| formula | space group | theory | r2SCAN-calculated gap including spin-orbit effects [eV] | lab value |
|---|---|---|---|---|
| Hf3Pt3Sb4 | I-43d, no. 220 | r²SCAN+SOC | 0.90 | - |
| alpha-BiBr | - | r²SCAN+SOC | 0.00 | band gap = 0.22 eV (infrared absorption at room temperature) |
| Rb3AgBe2F8 | P-3m1, no. 164 | r²SCAN+SOC | 4.30 | - |
| RbTlRe2O8 | P-3m1 | r²SCAN+SOC | 3.94 | - |